DFT results

crystal; symmetry; theory; remark; result; lab value
Fe8O9; P-1; r2SCAN+U; -; "largest atomic moment 3.95 μB; magnetisation 0.00 T; lead of parallel spins over the best other order -49 meV per magnetic atom"; -
AgMnSe2; No. 160; r²SCAN; -; "largest atomic moment 3.98 μB; magnetisation 0.53 T; size of the spin polarisation at Fermi level 100 %; lead of parallel spins over the best other order 40.2 meV per magnetic atom"; -
RbIrTaO6; No. 91; r²SCAN; -; "largest atomic moment 1.06 μB; magnetisation 0.00 T; lead of parallel spins over the best other order -4 meV per magnetic atom"; -
BiMnGaO5; Pbam; r2SCAN+U; -; "largest atomic moment 2.60 μB; magnetisation 0.00 T; lead of parallel spins over the best other order -5 meV per magnetic atom"; -
MnGe2O6; No. 136; HSE06; the magnetic order is undecided; "largest atomic moment 2.59 μB; magnetisation 0.00 T; lead of parallel spins over the best other order 0.0 meV per magnetic atom"; -
LiNi4O5; No. 12; r²SCAN; -; "largest atomic moment 1.58 μB; magnetisation 0.00 T; size of the spin polarisation at Fermi level 0.00 %; lead of parallel spins over the best other order -49 meV per magnetic atom"; -
TiTaO4; P-421m; r2SCAN+U; -; "largest atomic moment 0.69 μB; magnetisation 0.00 T; lead of parallel spins over the best other order -3 meV per magnetic atom"; -
TiVO3; No. 12; r2SCAN+U; -; "largest atomic moment 1.99 μB; magnetisation 0.00 T; lead of parallel spins over the best other order -58 meV per magnetic atom"; -
KMoO2F; No. 152; r2SCAN+rVV10; -; "largest atomic moment 1.10 μB; magnetisation 0.00 T; size of the spin polarisation at Fermi level 86 %; lead of parallel spins over the best other order -93 meV per magnetic atom"; -
SrGd2O4; Pnma; r²SCAN; -; "largest atomic moment 6.85 μB; magnetisation 0.00 T; lead of parallel spins over the best other order -3 meV per magnetic atom"; ordered moment = 6.8 μB (for Gd, 1.6 K, powder neutron diffraction)
Ti3Se4; No. 176; r²SCAN; -; "largest atomic moment 0.60 μB; magnetisation 0.00 T; size of the spin polarisation at Fermi level 9 %; lead of parallel spins over the best other order -4 meV per magnetic atom"; -
CuAlF5; No. 15; r2SCAN+U; -; "largest atomic moment 0.82 μB; magnetisation 0.00 T; lead of parallel spins over the best other order -1 meV per magnetic atom"; -
Cs8AlO4; No. 72; r²SCAN; -; "largest atomic moment 0.02 μB; magnetisation 0.01 T; size of the spin polarisation at Fermi level 22 %"; -
MnFeB6; Cm; r²SCAN; -; "largest atomic moment 0.65 μB; magnetisation 0.00 T; size of the spin polarisation at Fermi level 0.00 %"; -
Sr2Ca2Dy2NiAl2O11; C2/m; r²SCAN; 4f moments left out; "largest atomic moment 1.52 μB; magnetisation 0.00 T; lead of parallel spins over the best other order -112 meV per magnetic atom"; -
Ca2AlO4; I4/mmm; r²SCAN; -; "largest atomic moment 0.25 μB; magnetisation 0.15 T; size of the spin polarisation at Fermi level 96 %; lead of parallel spins over the best other order 10 meV per magnetic atom"; -
V2Mn5Co2Ga3; No. 107; r²SCAN; -; "largest atomic moment 3.39 μB; magnetisation 0.27 T; size of the spin polarisation at Fermi level 6 %"; -
Ca2ZnFeSi4O12; No. 5; r2SCAN+U; -; "largest atomic moment 3.48 μB; magnetisation 0.00 T; lead of parallel spins over the best other order -1 meV per magnetic atom"; -
Sr3Co4Ge4; No. 217; r²SCAN; -; "largest atomic moment 1.34 μB; magnetisation 0.00 T; size of the spin polarisation at Fermi level 0.00 %; lead of parallel spins over the best other order -53.5 meV per magnetic atom"; -
vanadium(III) oxyfluoride; No. 87; r2SCAN+U; -; "largest atomic moment 1.52 μB; magnetisation 0.57 T; lead of parallel spins over the best other order 2 meV per magnetic atom"; -
vanadium trioxide; No. 73; r2SCAN+U; -; "largest atomic moment 1.54 μB; magnetisation 0.00 T; lead of parallel spins over the best other order -3 meV per magnetic atom"; V2O3 (monoclinic, C2/c): ordered moment = 1.2 μB (for V, neutron diffraction)
spinel MgNi2O4; -; r²SCAN; -; "largest atomic moment 0.96 μB; magnetisation 0.34 T; size of the spin polarisation at Fermi level 100 %"; -
TiAu3; I4/mmm; GGA-PBEsol; the magnetic order is undecided; "largest atomic moment 0.25 μB; magnetisation 0.00 T; size of the spin polarisation at Fermi level 0.00 %; lead of parallel spins over the best other order -2 meV per magnetic atom"; -
CuZnO2; No. 115; r2SCAN+U; the magnetic order is undecided; "largest atomic moment 0.68 μB; magnetisation 0.27 T; lead of parallel spins over the best other order 0.0 meV per magnetic atom"; -
Ti2O2Te; I4/mmm; r2SCAN+U; -; "largest atomic moment 0.72 μB; magnetisation 0.00 T; lead of parallel spins over the best other order -25 meV per magnetic atom"; -
Ca3N; No. 167; r²SCAN; the magnetic order is undecided; "largest atomic moment 0.07 μB; magnetisation 0.08 T; size of the spin polarisation at Fermi level 14 %"; -
Y8CP6; No. 225; r²SCAN; -; "largest atomic moment 0.03 μB; size of the spin polarisation at Fermi level 7 %"; -
alpha-NiS; P63/mmc; r²SCAN; -; "largest atomic moment 1.22 μB; magnetisation 0.00 T; lead of parallel spins over the best other order -277 meV per magnetic atom"; ordered moment = 1.45 μB (powder, for Ni, 4.2 K, neutron diffraction)
copper(II) hexafluorotitanate; No. 14; r2SCAN+U+rVV10; -; "largest atomic moment 0.78 μB; magnetisation 0.00 T; lead of parallel spins over the best other order -36.4 meV per magnetic atom"; -
Ni6SbO8; No. 225; r²SCAN; -; "largest atomic moment 1.51 μB; magnetisation 0.00 T; size of the spin polarisation at Fermi level 0.00 %; lead of parallel spins over the best other order -52 meV per magnetic atom"; -
C14 TiMn2; -; r²SCAN; -; "largest atomic moment 2.85 μB; magnetisation 0.00 T; size of the spin polarisation at Fermi level 0.00 %"; -
RbGdTi2O6; No. 36; r²SCAN; -; "largest atomic moment 6.88 μB; magnetisation 0.00 T; lead of parallel spins over the best other order -1 meV per magnetic atom"; -